Calculated properties

Compound  Space group  Case  Method  Remark  Result  measured
tetragonal Ga4Ge2TeSe  No. 82  -  GLLB-SC  -  hole effective mass (harmonic mean over directions) 0.087 mₑ  -
cubic MgHfIrAl  No. 216  -  BEEF-vdW  -  electron band mass 1.18 mₑ  -
rhombohedral GaAl3PSb3  No. 160  -  r2SCAN  -  lowest optical-branch frequency at the BZ center (negative for an imaginary mode) 46.56 cm-1  -
monoclinic RhAlBr6  No. 5  -  SevenNet-0+D3(BJ) (machine-learned potential)  without LO-TO splitting  highest phonon wavenumber at q = 0 (without LO–TO splitting) 267 cm-1  -
cubic niobium iron antimonide (NbFeSb)  No. 216  -3% biaxial (001) strain at constant perpendicular cell length  PET-MAD-S 1.6 (machine-learned potential)  -  strain energy per atom 42.26 meV per atom; mean in-plane normal stress in the tension-positive convention -13.97 GPa  -
antiperovskite Sc3BPb  -  -  LDA  -  mean atomic volume 19.2 Å^3/atom  volume 19.75 Å³/atom (diffraction)
tetragonal Cu2Bi2O2SSe  No. 99  [001] axis strained by +2.4%, remaining dimensions unchanged  r2SCAN+D3(BJ)  -  mean distance to the closest neighbouring atom 2.356 Å; shortest S–neighbor distance in the first coordination shell 2.353 Å; largest S–ligand distance in the first coordination shell 2.353 Å  -
monoclinic Sb4S4I3Cl  No. 8  -  rVV10  -  lowest optical-branch frequency at the BZ center (negative for an imaginary mode) 21.99 cm-1  -
tetragonal CrRh2Sn  No. 139  ε_[110] = +1%, uniaxial  r2SCAN  -  average transverse strain -0.272 %  -
Li2Sc2STe3  C2  -  r2SCAN  doubtful  hole effective mass (harmonic mean over directions) 2.287 mₑ  -
orthorhombic dicobalt carbide (Co2C)  No. 58  -  MS-B86bl  -  D(E) averaged from about 0.2 eV below to about 0.2 eV above EF 0.902 states/eV per atom  -
cubic ScWF6  No. 225  -  HSE06  doubtful: the result may have an error that comes from the set-up or the analysis; without LO-TO splitting  highest phonon wavenumber at q = 0 (without LO–TO splitting) 504 cm-1  -
hexagonal Li2Ba2SbBi  No. 187  -  SG4  -  calculated lowest direct bandgap 0.648 eV  -
orthorhombic MgCdCu4O6  No. 25  -  AM05  -  mean atomic volume 10.9 Å^3/atom  -
ZnSnTeO6  P312  on the lattice of CdSnTeO6  DD-r2SCANH  -  calculated Eg 3.99 eV  -
hexagonal Na3Ba3AsSb2  No. 189  -  rVV10  -  lowest optical-branch frequency at the BZ center (negative for an imaginary mode) 66.83 cm-1  -
trigonal ZrPtSe3Te  No. 156  -  r2SCAN  -  D(E) averaged from about 0.2 eV below to about 0.2 eV above EF 0.136 states/eV per atom  -
rhombohedral La2Rh3Ge  No. 166  biaxially strained by -3% in the (0001) plane  PBEsol  without LO-TO splitting  highest phonon wavenumber at q = 0 (without LO–TO splitting) 277 cm-1  -
rhombohedral CsCu2BiCl6  No. 148  external pressure of 1.5 GPa  HSE06  -  calculated lowest direct bandgap 3.678 eV  -
trigonal HgZn5S6  No. 156  -  TASK  -  electron band mass 0.31 mₑ  -
hexagonal ZrPtGa  No. 194  ε_[11-20] = +1.5%, uniaxial  r2SCAN  without LO-TO splitting  highest phonon wavenumber at q = 0 (without LO–TO splitting) 256 cm-1  -
tetragonal Zr2Cu2Si2AsP  No. 99  -  PET-OMat-S (machine-learned potential)  -  C44 82.88 GPa; Voigt-Reuss-Hill Poisson ratio ν_VRH 0.245; longitudinal sound speed in the polycrystalline material 6.160 km s⁻¹; transverse elastic wave velocity in the polycrystal 3.579 km s⁻¹; Debye temperature (elastic) 471.4 K  -
tetragonal Ag2SiSn  No. 123  using the Ag2GaSn cell parameters  PBEsol  -  ρλ product along [001] 10.69 10⁻¹⁶ Ω m²  -
ScCu4Sn  F-43m  -  PBEsol  -  D(E) averaged from about 0.4 eV below to about 0.4 eV above EF 0.584 states/eV per atom  -